r2SCAN gives chalcopyrite ZnGeSb2 [I-42d] a density of 5.57 g/cm³, an energy above competing phases of 17 meV/atom and a cohesive energy of 2.67 eV/atom.

r2SCAN gives PrNdTe [I4/mmm] a ratio of the second-greatest to the greatest of the three principal plasma energies of 1, a share of sunlight that a flat surface absorbs of 43 %, a transmittance of daylight through a film 10 nm thick of 36 %, a plasmonic quality −ε1/ε2 at 633 nm of 0.38, a reflectance at 633 nm of 58 % and a contrast of the reflectance between polarisations at 633 nm of 19 points.

r2SCAN+rVV10 predicts that TaSbO5 [Cc] has a formation energy of -2.33 eV/atom.

r2SCAN+rVV10 predicts that BaGe2O5 [Cmce] has a density of 6.22 g/cm³, an energy above competing phases of -2 meV/atom and a cohesive energy of 5.39 eV/atom.

r2SCAN with the RPA's correction gives a neutral V_{N} center in Mg2PN3 [Cmc21] an energy of a vacancy of the most electronegative element with the RPA's correction of 4.45 eV.

r2SCAN predicts that the (001) facet of MgTi4Co5 [P4/mmm] has a surface energy of 1.54 J/m2.

Boltzmann equation in r2SCAN+D4 gives alpha-GeSe a share of the lattice thermal conductivity that is tunnelling between modes at 300 K by the Boltzmann equation in r2SCAN of 1.99 %, a mean lattice thermal conductivity at 300 K by the Boltzmann equation in r2SCAN of 4.88 W/(m K), a mean width of the phonons, as a share of their frequency, in r2SCAN with dispersion forces at 300 K of 0.9 %, a lattice thermal conductivity in r2SCAN with dispersion forces at 300 K in the worst direction of 1.46 W/(m K) and a ratio of the best direction's lattice thermal conductivity to the worst's at 300 K by the Boltzmann equation in r2SCAN of 6.44. As measured, it has a thermal conductivity of 1.57 W/(m K) (polycrystal, 94% dense, 300 K, laser flash).

r2SCAN+U gives ZnNi2O4 [I41/a] a largest atomic moment of 1.00 μB, a magnetisation of 0.34 T and a lead of parallel spins over the best other order of 8 meV per magnetic atom.

r2SCAN predicts that SrY4Se5 [R-3m] has a calculated band gap of 0.00 eV.

r2SCAN gives the (10-10) facet of Y2Mg3Zn3 [R3m] a surface energy of 1.24 J/m2.

r2SCAN gives EuBr2 [Pnnm] a volume of 37.3 Å³/atom.

r2SCAN gives the (331) surface of NiGaSn [F-43m] (no spin) a surface energy of 1.07 J/m2.

r2SCAN, static, by perturbation theory gives delta-AlO(OH) [Pmn21] a static d for like polarisations in the best direction of 0.83 pm/V and a powder's static d of 0.49 pm/V.

r2SCAN predicts that Hf6CoSb2 [P-62m] has a formation energy of -0.51 eV/atom.

r2SCAN gives Mg2Co3Si [P63/mmc] a magnetic moment of 0.00 μB/atom.

Boltzmann equation in r2SCAN+U gives brunogeierite (Fe2GeO4) a share of the lattice thermal conductivity that is tunnelling between modes at 300 K by the Boltzmann equation in r2SCAN+U of 4.44 % and a mean width of the phonons, as a share of their frequency, at 300 K by the Boltzmann equation in r2SCAN+U of 1.71 %.